First-principles data

PBEsol gives the (0001) surface of hcp Co (P63/mmc) (7.9 Å film) a work function of 5.08 eV. As measured, it has a work function of 5.1 eV (hcp, (0001) face, 300 K, photoemission).
PBEsol predicts that neutral N at an interstitial site (N_{i}) in copper (Fm-3m) (27-atom cell) has a density of states within about 0.4 eV of the Fermi level of 0.313 states/eV per atom.
PBEsol predicts that neutral antisite Hf on the Li sublattice (Hf_{Li}) in LiHf2Rh4In (R-3m) (32-atom cell) (remark: doubtful) has a density of states within about 0.4 eV of the Fermi level of 0.429 states/eV per atom.
optB88-vdW predicts that TaNbCr4 (P63mc) (remark: doubtful: it includes the strain energy of another functional's geometry) has an energy of formation of -0.04 eV per atom.
PBEsol+D3(BJ) gives the (010) surface of NaLiH4N2 (Fdd2) (10.5 Å film) an electron affinity of 1.66 eV.
GFN1-xTB (tight binding) predicts that SnGe2 (C2/m) has a volume of 26.7 Å³ per atom.
r2SCAN gives NbWCr2N2 (P4/nmm) (remark: doubtful: it includes the strain energy of another functional's geometry) an energy of formation of -0.47 eV per atom.
HSE06@PBE predicts that wurtzite GaN (P63mc) has a calculated smallest direct gap of 2.930 eV. In the lab, it shows a band gap of 3.4 eV (wurtzite, at Γ).